Formula & Space group & System & Functional & Average volume per atom [A^3/atom] & experiment \\
\hline
TiAl & P-6m2 & at 12 GPa & SevenNet-0 (machine-learned potential) & 15.2 & - \\
GaAl4P5 & Imm2 & -0.5% uniaxial strain along [010] & r2SCAN meta-GGA & 20.5 & - \\
ordered Mg0.5Zn0.5In2N2F2 & F-43m & - & SevenNet-0 (machine-learned potential) & 14.6 & - \\
HfVN2 & Pmmm & (001) biaxial strain, ε = -2.25% & SevenNet-0 (machine-learned potential) & 10.2 & - \\
Nb4V2C3N3 & P3m1 & (11-20) biaxial strain, ε = +1% & PET-OMat-S (machine-learned potential) & 10.6 & - \\
Pb4Nb2O9 & P-3m1 & - & SCAN & 15.8 & - \\
HfPtSe2Te2 & P2/m & - & r2SCAN meta-GGA & 27.0 & - \\
ordered Zr0.25Ti1.75N & Amm2 & - & DFT (PBE) & 12.9 & - \\
fluorite-type CoSi2 & Fm-3m & - & GFN1-xTB (tight binding) & 13.7 & volume = 12.87 Å³/atom (diffraction) \\
Cd2SeTe & P3m1 & - & DFT (PBE) & 33.0 & - \\
SnSi7 & Amm2 & +1% biaxial strain in the (001) plane & DFT (PBEsol) & 21.9 & - \\
ordered Cd0.5Hg0.5S & R3m & -0.5% uniaxial deformation along [11-20] & WC & 24.8 & - \\
ordered In1.5Al0.5AuSb3 & C222 & - & SevenNet-0 (machine-learned potential) & 33.6 & - \\
Cu2In3Sn & Amm2 & at 1.5 GPa & DFT (PBEsol) & 19.8 & - \\
Gd2CuO4 & I4/mmm & - & MACE-MPA-0 (machine-learned potential) & 13.0 & volume = 12.85 Å³/atom (diffraction) \\
MnPtSb & F-43m & - & SevenNet-0 (machine-learned potential) & 20.2 & volume = 19.86 Å³/atom (diffraction) \\